## GaAl2P3 (P3m1), at 1.5 GPa
PET-MAD-S 1.6 (machine-learned potential) results
direction-averaged lattice contribution to the thermal conductivity at 300 K: 54.11 W/(m·K)
κ_lat ⊥ c at 300 K: 61.23 W/(m·K)
κ_ph ∥ c at 300 K: 39.88 W/(m·K)
average lattice thermal conductivity of the isotopically pure crystal at 300 K: 55.49 W/(m·K)

## In3Pd2 (P-3m1, trigonal)
GGA-PBEsol results
phonon-limited in-plane resistivity ρ_ab at 300 K: 8.002 uOhm cm
phonon-limited resistivity along the c axis at 300 K: 12.44 uOhm cm
electron-phonon mass enhancement parameter λ: 0.240
conduction-electron mean free path at 300 K: 16.65 nm

## AlCuRu (P-3m1, trigonal)
GGA-PBEsol results
electron-phonon resistivity at 300 K: 15.8 uOhm cm

## Al3Mg3PtSi2 (P-62m, hexagonal)
GGA-PBEsol results
formation energy: -0.42 eV per atom

## AuGaZr (F-43m, cubic)
r2SCAN-L results
remark: doubtful
harmonic mean of the directional hole effective masses: 0.589 m_0

## K2SSnTe2 (P3m1, trigonal)
GGA-PBEsol results
density of states within about 0.2 eV of the Fermi energy: 0.659 states/eV per atom
elastic constant C11: 27.60 GPa
elastic constant C12: 27.47 GPa
elastic constant C13: 18.64 GPa
elastic constant C33: 55.80 GPa
elastic constant C44: 16.85 GPa

## La4Se3O4 (Amm2), -0.8% biaxial strain in the (010) plane
GGA-PBEsol results
wavenumber of the lowest-lying optical phonon at the Brillouin zone centre (negative if imaginary): 30.15 cm^-1

## LiMgO4V (Cmcm, orthorhombic)
HSE06 hybrid DFT results
remark: without LO-TO splitting
maximum zone-center phonon frequency (no LO-TO splitting): 945 cm^-1

## AsGaIn5P5 (Pmm2, orthorhombic)
GGA-PBEsol results
formation energy: -0.22 eV per atom

## AsCsF4 (C2, monoclinic)
GGA-PBEsol results
volume per atom: 21.3 Å^3/atom
observed: AsCsF4 (P21): volume 21.10 Å³/atom (diffraction)

## AcNa2Te4Y (P2/m, monoclinic)
rVV10 results
remark: doubtful: it includes the strain energy of another functional's geometry
formation energy: -1.33 eV per atom

## CuGePt2 (Cmmm, orthorhombic)
GGA-PBEsol results
Poisson's ratio (Voigt–Reuss–Hill average): 0.412
longitudinal wave velocity of the polycrystalline aggregate: 4.080 km/s
transverse elastic wave velocity in the polycrystal: 1.578 km/s
Debye temperature from elastic constants: 220.4 K